Simulation summary

## C5H5N3O4 in #14
r2SCAN+rVV10 results
cell volume per atom: 9.0 A^3/atom
measured: volume 9.96 Å³/atom (295 K, diffraction)

## Zr3Cu2 in I4/mmm
r2SCAN results
cell volume per atom: 18.5 A^3/atom

## RbCeMnSe3 in Cmcm
r2SCAN+rVV10 results
cell volume per atom: 30.5 A^3/atom

## Hf3O in R-3c
r2SCAN results
cell volume per atom: 17.1 A^3/atom

## Nd3Pd6Sb5 in #59
r2SCAN results
cell volume per atom: 21.8 A^3/atom

## Mg30MnFeO32 in Pmmm
r2SCAN+U results
cell volume per atom: 9.4 A^3/atom

## La3Au2Zn3 in #63
r2SCAN results
cell volume per atom: 24.4 A^3/atom

## Cs2RbNp2O7 in #2
r2SCAN+U results
cell volume per atom: 18.8 A^3/atom

## K3NpPu2O9 in Cm
r2SCAN+U results
cell volume per atom: 15.7 A^3/atom

## CaPdBi in #62
r2SCAN results
cell volume per atom: 24.2 A^3/atom

## Na2DySbTe4 in P2/m
r2SCAN+rVV10 results
cell volume per atom: 31.1 A^3/atom

## AgMgPt2O6 in #65
r2SCAN results
cell volume per atom: 11.5 A^3/atom

## CuIn5Te8 in C2
r2SCAN+rVV10 results
cell volume per atom: 34.0 A^3/atom

## CePaSi2O8 in #119
r2SCAN results
cell volume per atom: 12.9 A^3/atom

## CaFeRuB2 in I-4m2
r2SCAN results
cell volume per atom: 14.4 A^3/atom

## C17H14CuN5S in P-1
r2SCAN+rVV10 results
cell volume per atom: 10.3 A^3/atom

## ZrFeIr4Zn2 in #123
r2SCAN results
cell volume per atom: 14.5 A^3/atom

## NpHICl in #160
r2SCAN+rVV10 results
cell volume per atom: 24.6 A^3/atom

## Zn6Ga in #148
r2SCAN results
cell volume per atom: 15.8 A^3/atom

## C13H11Cl2N3O3 in #4
r2SCAN+rVV10 results
cell volume per atom: 10.1 A^3/atom

## Nb4Rh5As5 in #82
r2SCAN results
cell volume per atom: 18.4 A^3/atom

## ZrPtIn in #189
r2SCAN results
cell volume per atom: 19.6 A^3/atom

## Ca3Si5 in #43
r2SCAN results
cell volume per atom: 22.4 A^3/atom

## Rb4VSe4 in #137
r2SCAN+rVV10 results
cell volume per atom: 35.6 A^3/atom